formula & symmetry & expt. & theory & remark & total magnetic moment per atom [μ_B/atom] \\
\hline
CeCu2Si2 & #139 & - & r2SCAN+rVV10 & in its own antiferromagnetic order & 0.00 \\
red bronze KMo3O9 & #12 & - & PBEsol & - & 0.00 \\
Sc2Al & #194 & - & PBE+D3 & - & 0.00 \\
B2 HfRu & Pm-3m & - & r2SCAN & - & 0.00 \\
hexagonal Mn5Si3 & - & - & vdW-DF2 & - & 1.46 \\
CeSn3 & #221 & - & BEEF-vdW & in its own antiferromagnetic order & 0.00 \\
monoclinic perovskite BiMnO3 & #15 & saturation moment per atom 0.72 μB (monoclinic perovskite) & r2SCAN+rVV10 & - & 0.80 \\
ferberite (FeWO4) & P2/c & - & vdW-DF-cx & in its own antiferromagnetic order & 0.00 \\
α-Fe2O3 & R-3c & saturation moment per atom 0.002 μB (α (hematite), in a saturating field, along perpendicular to [111], weak ferromagnetic moment of canted antiferromagnet) & HSEsol & in its own antiferromagnetic order & 0.00 \\
Tl2CeP2S7 & #14 & - & r2SCAN+rVV10 & - & 0.08 \\
TaMn2 & P63/mmc & - & PBE & in its own antiferromagnetic order & 0.00 \\
cubic Laves phase HfV2 & - & - & RPBE & - & 0.36 \\
fluorite-type TiH2 & - & - & HSE06 & - & 0.11 \\
LiCa3OsO6 & #167 & - & vdW-DF2 & in its own antiferromagnetic order & 0.00 \\
KYbW2O8 & C2/c & - & rVV10 & - & 0.08 \\
Cr7C3 & Pnma & - & OFR2 & - & 0.00 \\
szomolnokite (FeSO4·H2O) & #15 & - & PBEsol & in its own antiferromagnetic order & 0.00 \\
NiSO4·H2O & C2/c & - & HSE06+D3 & D3 may have made this false; in its own antiferromagnetic order & 0.00 \\
GdB6 & #221 & - & AM05 & in its own antiferromagnetic order & 0.00 \\
Mo5Ge3 & #193 & - & HSE06 & - & 0.27 \\
hexagonal NiS & - & - & B3LYP & in its own antiferromagnetic order & 0.00 \\
CeAl2 & Fd-3m & - & optB88-vdW & - & 0.33 \\
ferrite (Fe) & - & saturation moment per atom 2.2 μB (bcc) & MS2 & - & 2.00 \\
calcite-type FeCO3 & - & - & vdW-DF-cx & in its own antiferromagnetic order & 0.00 \\
Cr5B3 & #140 & - & LAK & in its own antiferromagnetic order & 0.00 \\
orthorhombic LiCuVO4 & - & saturation moment per atom 0.1643 μB (single crystal, in a saturating field, along c, 1.3 K, pulsed-field magnetisation) & HSEsol & in its own antiferromagnetic order & 0.00 \\
Cr3Ir & #223 & - & revPBE & in its own antiferromagnetic order & 0.00 \\
Ba4Ru3O10 & #64 & - & optB88-vdW & in its own antiferromagnetic order & 0.00 \\
VCl3 & #148 & - & PBEsol & - & 0.50 \\
B2 YRh & Pm-3m & - & HSEsol & - & 0.00 \\
L12 FeNi3 & - & saturation moment per atom 1.22 μB (single crystal, 300 K, atomically ordered, volume magnetization) & r2SCAN0 & - & 1.52 \\
La5Si3 & I4/mcm & - & optB86b-vdW & - & 0.00 \\